First-principles data

Calculations on In (I4/mmm) with r2SCAN yield a density ρ of 7.237 g/cm3. Experimentally, it has a density of 7.31 g/cm³ (distorted ccp).
Calculations on a 2D sheet of In$_6$Se$_5$S with PBEsol yield a calculated bandgap energy of 1.67 eV.
With PET-MAD-S 1.6 (machine-learned potential), we obtain for Al$_7$PAs$_6$ (R3, #146) a volume of 22.6 Å3/atom.
With rev-vdW-DF2, we obtain for PbSiC2 (P-6m2) a c$_{44}$ of 3.76 GPa and a ν$_{VRH}$ of 0.338.
With RPBE, we obtain for Ti2NbVO8 (Cmm2) a density of states within about 0.4 eV of the Fermi energy of 0.379 states/eV per atom, a spin polarization around the Fermi energy of 79.00 % and a largest atomic spin magnetic moment of 1.481 μB.
Calculations on NbZrCN (P4/mmm, #123) (biaxial ε$_∥$ = -0.5%, (001) plane) with PBE yield a density of states within about 0.2 eV of the Fermi energy of 0.366 states/eV per atom, an average band velocity magnitude at E$_F$ of 7.763 10⁵ m/s, a strain energy per atom of 1.292 meV atom⁻¹ and an average of the two in-plane principal stresses (tension taken as positive) of -3.297 GPa.
With SevenNet-0+D3(BJ) (machine-learned potential), we obtain for HgK$_2$F$_4$ (I4/mmm, #139) a volume of 19.9 Å3/atom.
Calculations on Na2NiO2 (Immm) (+3% uniaxial strain along [100]) with LDA yield a lowest optical-branch frequency at the BZ center (negative for an imaginary mode) of 154.6 cm⁻¹.
Calculations on 3R-MoSSe (R3m) (+2% biaxial strain in the (0001) plane) with PBE (remark: doubtful) yield an average electron effective mass of 0.71 m0.
Calculations on Zr$_2$Hf$_2$N$_3$ (R3m, #160) with MACE-MPA-0 (machine-learned potential) yield a formation energy of -1.52 eV atom⁻¹.
Calculations on D019 AlTi$_3$ ([0001]–[1$\bar{1}$00] shear strain: +1.2%) with MEAM (force field) yield a lowest optical-branch frequency at the BZ center (negative for an imaginary mode) of 129.9 cm⁻¹.
Calculations on Zn$_4$CdS$_5$ (I$\bar{4}$m2, #119) with r2SCAN yield a direction-averaged hole mass m$_h$ (harmonic mean) of 0.403 m0.
With PBE+D3(BJ), we obtain for In2SSeTe (R3m) a density of states within about 0.2 eV of the Fermi energy of 0.261 states/eV per atom.
With PBE, we obtain for cubic LaAlO3 (Pm-3m) (-3% uniaxial strain along [110]) a volume of 11.0 Å3/atom. In the lab, unstrained LaAlO3 (Pm-3m) shows a volume of 11.08 Å³/atom (diffraction).
Calculations on TaMoSe3Te (P3m1) with PBE (remark: doubtful: it includes the strain energy of another functional's geometry) yield a formation energy of -0.59 eV atom⁻¹.
With PBE, we obtain for SnCdTl$_2$Te$_4$ (I$\bar{4}$2m, #121) a calculated E$_g$^dir of 0.582 eV.
Calculations on HgMg$_5$Se$_5$Te (P3m1, #156) with WC (remark: doubtful: it includes the strain energy of another functional's geometry) yield a formation energy of -0.98 eV atom⁻¹.
Calculations on BeSO4 (I-4) (-3% uniaxial strain along [110]) with PBEsol yield a lowest optical-branch frequency at the BZ center (negative for an imaginary mode) of 174.0 cm⁻¹, a relative permittivity ε$_r$ (electronic contribution, averaged over directions) of 2.450 and a direction-averaged n(0) of 1.565.
Calculations on VHfAsP (Imm2, #44) with vdW-DF-cx yield a calculated bandgap energy of 0.00 eV.
With PBE, we obtain for Co$_4$NbTi (F$\bar{4}$3m, #216) ((001) plane strained biaxially by +1.5%, remaining dimensions unchanged) a calculated bandgap energy of 0.00 eV.
With r2SCAN+rVV10, we obtain for D022 VPt3 (I4/mmm) (remark: not the ground state) a magnetic moment of 0.26 μ_B/atom. Experiment gives it a saturation moment per atom of 0.025 μB (4.2 K, high-field magnetization to 150 kOe).
Calculations on Al$_3$C$_2$F (P$\bar{4}$m2, #115) with r2SCAN yield a calculated bandgap energy of 0.00 eV.
With LDA, we obtain for MnFe5Se6 (P-3m1) (-1.2% biaxial strain in the (0001) plane) a magnetic moment of 0.19 μ_B/atom.
With GW (G0W0 from PBE), we obtain for HfBa$_2$O$_4$ (I4/mmm, #139) a calculated bandgap energy of 4.68 eV.